Calculated properties

With PBEsol, we obtain for Ca2AgAlS4 (No. 121) a low-frequency dielectric constant of 7.5.
With r2SCAN, we obtain for Y2Au2Sn (Immm) a theoretical band-gap energy of 0.00 eV.
Calculations on Sb2O3 (No. 159) with LDA yield a theoretical band-gap energy of 1.99 eV. Experiment gives Sb2O3 (phase not stated) a band gap of 4.2 eV.
Calculations on Zr2AuAl2 (No. 127) with PET-OMat-S (machine-learned potential) yield a cell volume per atom of 19.0 Å^3/atom.
Calculations on Pb3Sn2Se5 (No. 166) with HISS yield a theoretical smallest direct gap of 0.369 eV.
With HISS, we obtain for CV2 (No. 164) (+1.2% strain applied along the [11-20] axis) (remark: doubtful: the cells may differ in a second way, such as a distortion that only some of them made, so their differences needn't come from the stated change) a lowest zone-center optical phonon frequency (negative if imaginary) of 260.6 cm⁻¹.
Calculations on LaLiSTe (No. 166) (biaxially strained by -0.75% in the (10-10) plane) with HSE06 yield a cell parameter a of 4.718 Å, a unit-cell edge length c of 34.36 Å, a calculated density of 4.630 g/cm³, a mean nearest-neighbour distance of 2.804 Å, a shortest bond length from Te to its first coordination sphere of 2.791 Å and a first-shell Te bond distance (max.) of 2.845 Å.
Calculations on AuCdCuZn (No. 216) with PET-OMat-S (machine-learned potential) yield an isotropic shear modulus μ (Hill approximation) of 19.17 GPa, an E_Hill of 54.14 GPa, a second-order elastic constant C11 of 106.1 GPa, a second-order elastic constant C12 of 100.9 GPa, a second-order elastic constant C44 of 52.20 GPa and a ν_VRH of 0.412.
Calculations on Heusler NbCo2Al ([001], [110] shear strain component = +1.5%) with LDA yield a D(E) averaged from about 0.2 eV below to about 0.2 eV above EF of 0.734 states/eV per atom, a mean magnitude of the group velocity on the Fermi surface of 2.244 10⁵ m/s, a spin polarisation near the Fermi level of 2.77 % and a largest on-site spin moment of 0.849 Bohr magnetons. In experiments on unstrained NbCo2Al (Fm-3m), the ordered moment is 0.67 μB (for Co).
Calculations on TaNiRhZn (No. 119) with SevenNet-l3i5 (machine-learned potential) (remark: doubtful: it relaxed to a cell whose proportions differ from the given one's by over 8%) yield a formation enthalpy of -0.40 eV atom⁻¹.
With MACE-MPA-0 (machine-learned potential), we obtain for CoSnSi (No. 11) a bulk modulus K of 81 GPa.
With PET-OMat-S (machine-learned potential), we obtain for wurtzite MgTe ([11-20], [0001] shear strain component = +4.5%) a strain energy of 2.318 meV atom⁻¹ and a shear stress σs of 0.482 GPa.
Calculations on Ca5Se4Te (I4/m) with PBEsol yield a second-order elastic constant C13 of 17.58 GPa, a second-order elastic constant C33 of 110.9 GPa, a second-order elastic constant C44 of 24.83 GPa, a ν_VRH of 0.230, a speed of sound (longitudinal, polycrystalline) of 4.774 km/s and a transverse sound velocity vt of the polycrystalline aggregate of 2.826 km/s.
Calculations on ordered Ba0.5Sr0.5WO4 (No. 119) with PBEsol yield a low-frequency dielectric constant of 7.3.
With AM05, we obtain for Pt (No. 166) a cell volume per atom of 15.0 Å^3/atom. When Pt (Fm-3m) is measured, the volume is 15.09 Å³/atom (diffraction).
Calculations on Sr3S2Se (No. 164) with MS-B86bl yield an electron effective mass m* of 0.43 m0.